Calculated properties

CaSn₃Se₄ in Pm3̄m, No. 221 | GGA-PBE | cell volume per atom 27.5 Å³ per atom
Ti3N2 in R-3c | PET-OMat-S (machine-learned potential) | cell volume per atom 11.3 Å³ per atom
HfZrSSe3 in Pm | SevenNet-l3i5+D3(BJ) (machine-learned potential) | cell volume per atom 24.0 Å³ per atom
Cd₂HgZn₂SeS₄ in Cm, No. 8 | GGA-PBE | cell volume per atom 24.4 Å³ per atom
NiCu₂ in I4/mmm, No. 139 | SevenNet-l3i5 (machine-learned potential) | cell volume per atom 11.4 Å³ per atom
InGaAl₂N₄ in P1, No. 1 | SevenNet-l3i5+D3(BJ) (machine-learned potential) | cell volume per atom 11.9 Å³ per atom
ZrHfSi₂O₈ in Cmmm, No. 65 | r²SCAN | cell volume per atom 10.2 Å³ per atom
HfZrTi2VN5 in Imm2 | GGA-PBEsol | cell volume per atom 10.2 Å³ per atom
SnPbSe2 in P4/mmm | AM05 | cell volume per atom 27.6 Å³ per atom
TiAs2 in Pnnm | GGA-PBEsol | cell volume per atom 16.7 Å³ per atom
Li₇Au₂N₃ in R3̄m, No. 166 | GGA-PBE | cell volume per atom 11.8 Å³ per atom
AlSc2N3 in I4/mmm | MACE-MPA-0 (machine-learned potential) | cell volume per atom 10.7 Å³ per atom
Si₆GeC₃Sn₂ in Cm, No. 8 | GGA-PBE | cell volume per atom 17.7 Å³ per atom
RbHgF₃ in Pm3̄m, No. 221 | RPBE | cell volume per atom 20.2 Å³ per atom; vs experimental value: volume 17.86 Å³/atom (diffraction)
PtPdNi₂Si₄ in Pm, No. 6 | BLYP | cell volume per atom 14.7 Å³ per atom
YScInN₃ in Imm2, No. 44 | PET-MAD-S 1.6 (machine-learned potential) | cell volume per atom 12.9 Å³ per atom